Simulation summary

1. titanium vanadium tin oxide (Ti5VSn2O2) (space group Amm2), P = 9 GPa: r2SCAN meta-GGA mean atomic volume 13.9 Å^3/atom
2. LiIrGe2O6 (space group R3): DFT (PBEsol) (remark: without LO-TO splitting) highest-frequency Γ mode without LO–TO splitting 644 1/cm
3. barium aluminum zirconium oxide (BaAl2ZrO6) (space group P21/c), (001) biaxial strain, ε = +1.2%: rigid-ion Morse (force field) strain-induced change in total energy 1.946 meV per atom, average of the two in-plane principal stresses (tension taken as positive) 1.960 GPa
4. ZrSnSi2O8 (space group I-4): MS-B86bl mean atomic volume 10.0 Å^3/atom
5. scandium indium oxide (Sc3InO6) (space group R3): evGW0@r2SCAN strong-absorption onset (α = 10 μm⁻¹) 6.383 eV, reflectance (589 nm) 10.92 %, RI at 589 nm 1.987, extinction coefficient κ (λ = 589 nm) 0.000, RI at 193 nm 2.831, extinction coefficient κ (λ = 193 nm) 0.173
6. zinc aluminum tin oxide (ZnAl2SnO6) (space group R3): r2SCAN meta-GGA mean atomic volume 9.7 Å^3/atom
7. Cr-Mn compound CrMn8 (space group I4/mmm): DFT (PBEsol) formation energy 0.03 eV atom⁻¹
8. β-trilithium tantalate, +2% [001] uniaxial strain: HSE06 hybrid DFT cell parameter a 8.465 angstrom, unit-cell parameter b 8.420 angstrom, unit cell dimension c 9.460 angstrom, ρ 5.875 g cm⁻³, mean nearest-neighbor separation 1.978 angstrom, min. O–1NN distance 1.880 angstrom [experiment: Li3TaO4 (C2/c): a = 8.508, b = 8.516, c = 9.338 Å (diffraction, on the paper's own axes)]
9. Fe-Pt-Al compound Fe2Pt3Al (space group Cmmm), antiferromagnetic order between adjacent (100) planes: MS0 (remark: doubtful: it includes the strain energy of another functional's geometry) relative energy vs. the run started from ferromagnetic order 83.27 meV per Fe atom
10. AlB3P4 (space group R3m): SCAN calculated bandgap 0.17 eV
11. pyrite-type palladium diselenide, +2% [010] uniaxial strain: TM mean atomic volume 19.7 Å^3/atom [experiment: unstrained PdSe2 (Pbca): volume 21.20 Å³/atom (diffraction)]
12. Ta-Pt-Ni compound TaPt2Ni (space group I4/mmm): HISS+SOC mean atomic volume 14.2 Å^3/atom
13. ScHSSe (space group Cmc21): r2SCAN+D3(BJ) mean atomic volume 21.5 Å^3/atom
14. Hf-Pt-Au compound Hf5Pt4Au (space group P4/mmm): PET-OMat-S (machine-learned potential) mean atomic volume 18.7 Å^3/atom
15. Ga3Al4As6Sb (space group Imm2): GFN1-xTB (tight binding) mean atomic volume 23.3 Å^3/atom
16. Zr-Ni-Ga compound Zr4NiGa (space group P4/mcc): PET-OMat-S (machine-learned potential) (remark: without LO-TO splitting) highest-frequency Γ mode without LO–TO splitting 232 1/cm